Benchmark for A-type Nd2O3

Density: calculated: DFT (PBEsol) 7.714 g/cm³; r²SCAN0 7.3 g/cm³; r2SCAN meta-GGA 7.22 g/cm³; HSE06 hybrid DFT 7.25 g/cm³; r²SCAN+rVV10 7.29 g/cm³ | measured: 7.24 g/cm³
Band gap: calculated: DFT-LDA 0.00 eV; r2SCAN meta-GGA 0.00 eV; DFT (PBE) 0.00 eV; DFT (PBEsol) 0.00 eV | measured: 4.7 eV (single crystal, optical absorption edge)
Bulk modulus: calculated: r²SCAN+rVV10 139 GPa; r2SCAN meta-GGA 135 GPa | measured: 142 GPa (XRD under pressure); 136 GPa (powder, high-pressure equation of state)
Highest zone-center phonon (calculated without LO-TO splitting): calculated: r2SCAN meta-GGA 464 cm⁻¹ | measured: 437 cm⁻¹ (powder, Raman spectroscopy)
Formation energy: calculated: r2SCAN meta-GGA -3.632 eV/atom; SevenNet-0 (machine-learned potential) -3.372 eV/atom; r²SCAN0 -3.689 eV/atom; DFT (PBEsol) -3.414 eV/atom; r²SCAN+rVV10 -3.672 eV/atom; HSE06 hybrid DFT -3.435 eV/atom | measured: -1796.6 kJ/mol, or -3.7241 eV/atom (formation enthalpy, 298 K)